Compound	Symmetry	System	Method	Atomic volume [A^3/atom]	experiment
monoclinic CaGe2O5	-	-2% biaxial strain in the (001) plane	DFT-r2SCAN	11.1	unstrained CaGe2O5 (P1): volume = 11.28 Å³/atom (diffraction)
AlB4N5	Imm2	at 12 GPa	DFT-r2SCAN	6.5	-
Nb5Mo	Cmmm	-	DFT-PBEsol	17.1	-
OsNaCsO4	I-4	-0.5% biaxial strain in the (100) plane	DFT-PBEsol	22.9	-